Computed values

Al2Cu4Co (space group No. 166) was studied in EAM (force field) (remark: doubtful: it relaxed to a cell whose proportions differ from the given one's by over 8%), where its volume equals 13.1 Å³/atom.
Within hybrid DFT (HSE06), InCuSe2 (space group No. 166) (biaxially strained by -1.5% in the (0001) plane) is found to have a volume of 20.1 Å³/atom. Experimentally, unstrained InCuSe2 (I-42d) has a volume of 24.24 Å³/atom (diffraction).